Q: What does GGA-PBEsol give for the (111) α-elemental tin surface (space group Fd$\bar{3}$m, cubic) (7.5 Å film with H-terminated surfaces)?
A: The electron affinity is 4.38 eV.

Task: estimate the PBE+D3 result for the (010) ordered Cd$_{0.5}$Zn$_{0.5}$Se$_{0.75}$Te$_{0.25}$ surface (space group Cm, monoclinic) (thickness t = 4.2 Å).
Answer: electron affinity 3.36 eV

Task: estimate the PBE+D3(BJ) result for the (110) H$_{4}$NBr phase IV surface (thickness t = 14.0 Å).
Answer: electron affinity 1.79 eV

Task: estimate the GGA-PBEsol result for the (11-20) surface of Ga3PAsSb (space group P3m1) (4.1 Å film).
Answer: electron affinity 3.76 eV

Q: What does GGA-PBE give for the (110) surface of InTl2GaSe4 (space group P2/m) (17.0 Å film)?
A: The electron affinity is 4.36 eV.

Q: What does GGA-PBEsol give for the (11$\bar{2}$0) rhombohedral LN surface (space group R3c, rhombohedral) (thickness t = 10.1 Å)?
A: The electron affinity is 4.05 eV.
As measured, LiNbO3 (R3c) has an electron affinity of 1.5 eV.

Task: estimate the DFT-LDA result for the (001) α-cristobalite silicon dioxide surface (space group P4$_{1}$2$_{1}$2, tetragonal) (thickness t = 7.0 Å).
Answer: electron affinity 4.86 eV
Measurements on SiO2 (phase not stated) find an electron affinity of 0.9 eV.

Task: estimate the HSE06@PBE result for the (100) monoclinic gallia surface (thickness t = 12.1 Å).
Answer: electron affinity 4.74 eV
Experimentally, the (100) surface of Ga2O3 (C2/m) has an electron affinity of 4 eV (single crystal, (100) face, photoemission spectroscopy).

Q: What does HSE06@PBE give for a free-standing 2D crystal of ordered GeSb$_{2}$Se$_{1.5}$Te$_{2.5}$ (space group Cm, monoclinic) (1 monolayer) (remark: doubtful)?
A: The electron affinity is 5.02 eV.

Task: estimate the WC result for the (11$\bar{2}$0) ordered Cs$_{0.5}$Rb$_{0.5}$H surface (space group R$\bar{3}$m, rhombohedral) (thickness t = 6.6 Å).
Answer: electron affinity 1.08 eV

Task: estimate the GGA-PBEsol result for the (010) surface of lautite (CuAsS) (space group Pnma) (3.8 Å film).
Answer: electron affinity 5.00 eV

Task: estimate the GGA-PBE result for the (010) SnHfO$_{4}$ surface (space group P2$_{1}$/c, monoclinic) (thickness t = 7.2 Å).
Answer: electron affinity 5.34 eV

Task: estimate the GGA-PBE result for the (11$\bar{2}$0) TiSiC$_{2}$ surface (space group P3m1, trigonal) (thickness t = 4.9 Å).
Answer: electron affinity 3.65 eV

Task: estimate the HSE06@PBE result for the (11$\bar{2}$0) ordered ZnS$_{0.5}$Te$_{0.5}$ surface (space group P3m1, trigonal) (thickness t = 8.1 Å).
Answer: electron affinity 3.13 eV

Task: estimate the PBE0@PBE result for the (100) anatase hafnium dioxide surface (space group I4$_{1}$/amd, tetragonal) (thickness t = 6.0 Å).
Answer: electron affinity 1.46 eV
Measurements on HfO2 (phase not stated) find an electron affinity of 2.5 eV.

Q: What does GGA-PBE give for the (110) zinc-blende cuprous bromide surface (thickness t = 6.1 Å)?
A: The electron affinity is 4.05 eV.